{"formula": "Au3NbSe4", "sg": "P-43m", "xc": "DFT (PBE)", "cell length a [Å]": 6.127, "ρ [g cm⁻³]": 7.216, "mean NN distance [Å]": 2.554, "average distance from Se to its 4 nearest neighbors [Å]": 2.589}
{"formula": "ZnCdTe2", "sg": "R3m", "xc": "DFT (r2SCAN)", "cell length a [Å]": 4.470, "cell parameter along the c axis [Å]": 22.07}
{"formula": "fluorite-type cobalt disilicide", "sg": "Fm-3m", "experimental value": "a = 5.365 Å", "xc": "DFT (PBEsol)", "cell length a [Å]": 5.312}
{"formula": "Sr2HfSnO6", "sg": "I4/m", "xc": "DFT (PBEsol)", "cell length a [Å]": 5.698, "cell parameter along the c axis [Å]": 8.221}